First-principles data

compound  space group  case  functional  remark  result  experiment
Au2Cu2InSn  I4mm  -  DFT-PBE  -  average DOS within approximately ±0.2 eV of the Fermi level 0.294 states/eV per atom  -
MgCl2  Pna21  -  SevenNet-l3i5 (machine-learned potential)  -  average volume per atom 33.4 Å³ per atom  MgCl2 (P-3m1): volume = 22.68 Å³/atom (diffraction)
V2WC3  P-62c  -  PET-OMat-S (machine-learned potential)  -  formation energy -0.22 eV/atom  -
Sr4HfZrTi2O12  Pmm2  -  MACE-MPA-0 (machine-learned potential)  doubtful: the cell and its end members may not have kept one structure  ΔE_mix vs. Amm2 Sr2HfTiO6 and Amm2 Sr2ZrTiO6 0.363 meV per atom  -
MgZnSe2  R-3m  Al substituting for Zn, 1 in 7  DFT-PBE  -  substitution energy E_sub -0.59 eV  -
tantalum pentoxide (Ta2O5)  Cmmm  -  DFT-PBE  -  calculated minimum direct band gap 2.864 eV  Ta2O5 (Amm2): band gap = 4.0 eV (powder, diffuse reflectance)
Na2Re2AsP  P4mm  neutral P monovacancy (V_{P}), (001) biaxial strain ε = +3%, 24-atom cell, relative to the pure elements  PET-MAD-S 1.6 (machine-learned potential)  -  ΔE_f 3.34 eV  -
CuGaSSe  I212121  -  DFT-PBEsol  -  unit cell dimension a 5.427 angstrom; b-axis lattice constant 5.458 angstrom; lattice constant c 10.85 angstrom  -
indium nitride (InN)  F-43m  -  DFT-PBEsol  -  unit cell dimension a 4.989 angstrom; mass density 6.891 g/cm^3; average nearest-neighbor distance ⟨d_NN⟩ 2.160 angstrom; mean bond length at the N site for 4-fold coordination 2.160 angstrom  a = 4.98 Å (3C, 298 K), density = 6.97 g/cm³ (cubic, X-ray)
molybdenum monoarsenide (MoAs)  P63/mmc  neutral N interstitial defect (N_{i}), Mo-rich environment, 32 atoms per supercell  PET-MAD-S 1.6 (machine-learned potential)  -  ΔE_f 1.44 eV  -
CsCl-type CoFe  -  Ni dopant on a Co site (Ni_{Co}), 1 out of 16  DFT-PBE  -  total spin magnetic moment of the cell 71.49 μ_B; maximum local spin moment 2.787 μ_B  -
ordered ZnS0.8Se0.2  Cm  -  PET-OMAD-S (machine-learned potential)  -  formation energy -0.79 eV/atom  -